When In2Ga3N5 [C2] is calculated with PBEsol (remark: doubtful), the static dielectric constant κ is 12.7. We ran PBE on the (010) surface of Ta4VC5 [Immm] (4.4 Å film) (remark: doubtful: it includes the strain energy of another functional's geometry) and found that its γ_surf is 1.70 J m⁻². We ran PBE on MoRu(11-20) surface [P-6m2] (film 5.5 angstroms in thickness) and found that its work function φ is 4.38 eV. When TiGeO4(001) surface [I41/a] (film 7.7 angstroms in thickness) is calculated with HSE06, the ionization potential (IP) is 8.77 eV. When the (100) surface of TiAl2 [Cmmm] (7.8 Å film) is calculated with PBEsol, the average DOS within approximately ±0.2 eV of the Fermi level is 0.756 states/eV per atom. When a neutral N monovacancy (V_N) (site 4 of 6) in Al3InGa2N6 [P1] (supercell size: 36 atoms) is calculated with r2SCAN, the highest spin magnetic moment among all atomic sites is 0.081 μ_B. We ran optB88-vdW on FeNi4(100) surface [C2/m] (film 10.8 angstroms in thickness) and found that its magnetization M is 1.06 μB/atom. When an As-for-P substitution (As_P) (next to 2 Ga and 2 In) in In3GaP4 [Amm2] (+2.25% (001) epitaxial strain, dopant fraction 1/16) is calculated with PBEsol, the lattice parameter a is 4.170 Å, the cell parameter along the b axis is 8.345 Å, the unit cell dimension c is 11.32 Å, the mean dopant-site bond length (CN = 4) is 2.584 Å and the change in cell volume per atom is 0.486 %. We ran PBE on a Cd-for-Tl substitution (Cd_Tl) in a sheet of TlGaSSe (25% Cd-doped) and found that its vertical distance between the top and bottom atoms is 5.253 Å, its mean dopant-site bond length (CN = 4) is 2.637 Å and its relative variation of the area per atom is -4.268 %. We ran SevenNet-0 (machine-learned potential) on a neutral Te monovacancy (V_Te) (site 4 of 4) in Mo2SSeTe2 [Cm] (vs. pure elements, 24 atoms/cell) (remark: doubtful: it includes the strain energy of another functional's geometry) and found that its E_f is 2.21 eV. When a neutral N monovacancy (V_N) (next to 1 B) in AlBN2 [P3m1] (supercell size: 36 atoms) is calculated with PBE+D3(BJ), the total spin magnetic moment of the cell is 1 μ_B and the highest spin magnetic moment among all atomic sites is 0.342 μ_B. We ran vdW-DF-cx on a neutral Li interstitial in CuIn2O4 [I41/amd] (28-atom cell, from the pure elements) (remark: doubtful: it includes the strain energy of another functional's geometry) and found that its E_f is -2.49 eV. We ran optB88-vdW on a neutral Sb monovacancy (V_Sb) (site 3 of 4) in Sb4Se3Te3 [P1] (vs. pure elements, 30 atoms/cell) (remark: doubtful: it includes the strain energy of another functional's geometry) and found that its E_f is 1.07 eV. When a 2D form of GeSSe [P3m1] (number of layers: 3) is calculated with PBE+D3 (remark: doubtful), the work function φ is 5.92 eV. We ran optB88-vdW on a neutral Nb antisite on the Se site (Nb_Se) in Nb5Se4 [I4/m] (supercell size: 27 atoms) and found that its average DOS within approximately ±0.4 eV of the Fermi level is 0.555 states/eV per atom. We ran PBE on a neutral As-on-Ga antisite in In2GaSbAs2 [P3m1] (24-atom cell) and found that its average nearest-neighbor outward relaxation at the defect site is 0.090 Å and its largest displacement of a host atom is 0.110 Å. When a Sb-for-W substitution (Sb_W) in VWN2 [Pmm2] (1 in every 8 substituted) is calculated with PBEsol, the lattice parameter a is 2.780 Å, the cell parameter along the b axis is 2.821 Å, the unit cell dimension c is 4.852 Å, the mean dopant-site bond length (CN = 6) is 2.301 Å and the change in cell volume per atom is 2.583 %. We ran r2SCAN on HfN(10-10) surface [P63/mmc] (film 10.8 angstroms in thickness) and found that its average DOS within approximately ±0.2 eV of the Fermi level is 0.358 states/eV per atom. When a neutral Sn monovacancy (V_Sn) in Mg2SnSiN4 [I-4] (vs. pure elements, 32 atoms/cell) is calculated with LDA, the E_f is 8.39 eV. We ran r²SCAN+rVV10 on an As-for-S substitution (As_S) (site 1 of 2) in 4H-SnS2 [P63mc] (25% As-doped) and found that its computed energy of the lowest unoccupied state relative to the highest occupied state is 0.000 eV. We ran SCAN on zincblende GaAs(110) surface (film 10.2 angstroms in thickness) and found that its electron affinity (EA) is 4.11 eV. When it is measured, the electron affinity is 4.07 eV (single crystal, (110) face, photoelectric threshold minus gap). When TiMo2S4 [C2/m] is calculated with LDA, the average DOS within approximately ±0.2 eV of the Fermi level is 0.695 states/eV per atom. We ran r2SCAN on γ-TeO2(010) surface (film 10.2 angstroms in thickness) (remark: doubtful: it includes the strain energy of another functional's geometry) and found that its γ_surf is 0.39 J m⁻². We ran LDA on Ti [P6/mmm] and found that its average DOS within approximately ±0.2 eV of the Fermi level is 0.996 states/eV per atom and its ⟨v_F⟩ is 2.203 10⁵ m/s. We ran PBE on Ga3AlAs4(010) surface [Cm] (film 5.9 angstroms in thickness) (remark: doubtful: it includes the strain energy of another functional's geometry) and found that its γ_surf is 0.56 J m⁻². When a neutral Cd monovacancy (V_Cd) in Rh2CdSn [Fm-3m] (vs. pure elements, 32 atoms/cell) is calculated with WC (remark: doubtful: it includes the strain energy of another functional's geometry), the E_f is 1.17 eV. We ran PBE on Ni2B [I4/mcm] and found that its atomic volume is 8.8 Å³ per atom. In the lab, it shows a volume of 8.82 Å³/atom (diffraction). We ran vdW-DF-cx on C substituting for N (site 2 of 3) in AlB6N7 [R3] (1 in 28) and found that its computed largest energy gap near the Fermi level is 2.318 eV and its computed energy of the lowest unoccupied state relative to the highest occupied state is 0.864 eV. We ran PBE on sphalerite ZnTe(110) surface (film 10.9 angstroms in thickness) and found that its ionization potential (IP) is 5.19 eV. Experimentally, the (110) surface of ZnTe (F-43m) has an ionisation energy of 5.75 eV ((110) face). When a neutral Al antisite on the Ni site (Al_Ni) in TiNiAl4 [Amm2] (vs. pure elements, 36 atoms/cell) is calculated with LDA (remark: doubtful: it includes the strain energy of another functional's geometry), the E_f is 0.61 eV. We ran revPBE on the (001) surface of KH [Fm-3m] (22.4 Å film) (remark: doubtful: the cell, or its vacuum, may be too small for this result) and found that its electron affinity (EA) is 0.77 eV. When Ga5P2As2Sb(11-20) surface [R3m] (film 8.1 angstroms in thickness) is calculated with PBE, the electron affinity (EA) is 3.95 eV.